PBEsol run on wurtzite GaN, -1% [0001] uniaxial strain (remark: doubtful) finished: uniaxial stress, positive in tension = -3.306 GPa
PBE+D3(BJ) run on TiCl4 in P2/c (remark: doubtful) finished: hole mass (harmonic mean over directions) = 1.289 m_e
r2SCAN run on Ti₂PtNiSi₄ in Pm, #6, +1% equibiaxial strain in (010) finished: density of states within about 0.2 eV of the Fermi level = 0.562 states/eV per atom
r2SCAN run on Ag₃VO₄ in C2/c, #15, -2.25% equibiaxial strain in (001) (remark: without LO-TO splitting) finished: highest zone-center phonon = 812 cm-1 [observed: unstrained Ag3VO4 (C2/c): highest zone-centre phonon = 822 cm⁻¹ (powder, 295 K, Raman spectroscopy)]
r2SCAN run on orthorhombic Cu2GeSe3 in Imm2, -0.5% biaxial strain in the (001) plane finished: density of states within about 0.2 eV of the Fermi level = 0.124 states/eV per atom
MACE-MPA-0 (machine-learned potential) run on Y3ReO8 in Cmcm finished: volume = 12.7 Å³/atom [observed: Y3ReO8 (P21/c): volume = 12.09 Å³/atom (diffraction)]
PBE run on PbZrO₂Se in P4/mmm, #123, P = 10 GPa finished: computed band gap = 0.88 eV
r2SCAN run on WSe₂, two-dimensional structure finished: electron affinity = 3.69 eV
PBEsol run on LiNbS₂ in P6̄m2, #187, -1.5% equibiaxial strain in (0001) finished: strain normal to the (0001) plane = 0.938 %
PBEsol run on PtPdSnSi in Pmc2₁, #26, -0.5% equibiaxial strain in (010) finished: longest distance from Pt to its first shell of neighbours = 2.953 Å, strain normal to the (010) plane = 0.594 %
PBEsol run on Si₃GeSn₂ in Imm2, #44, [010] axis strained by +2%, remaining dimensions unchanged finished: energy relative to the unstrained cell = 3.718 meV/atom, uniaxial stress, positive in tension = 2.470 GPa
PBEsol run on Rb₂AgPO₄ in P2₁/m, #11, P = 3 GPa finished: computed smallest direct gap = 2.335 eV
PBE run on Hg4Zn4S7Se in P3m1, on the lattice of Cd4Zn4S7Se finished: mean distance to the nearest neighbour = 2.438 Å, mean distance from the Hg site to its 4 nearest neighbours = 2.545 Å
PBE run on GaY₂N₃ in P3m1, #156 finished: electron effective mass = 0.20 m_e
PET-OMat-S (machine-learned potential) run on Li₂PbSrH₆ in P4/mmm, #123 finished: elastic constant C44 = 31.55 GPa
AM05 run on ZrVC₂ in P4/mmm, #123 (remark: doubtful: it includes the strain energy of another functional's geometry) finished: formation energy = -0.49 eV/atom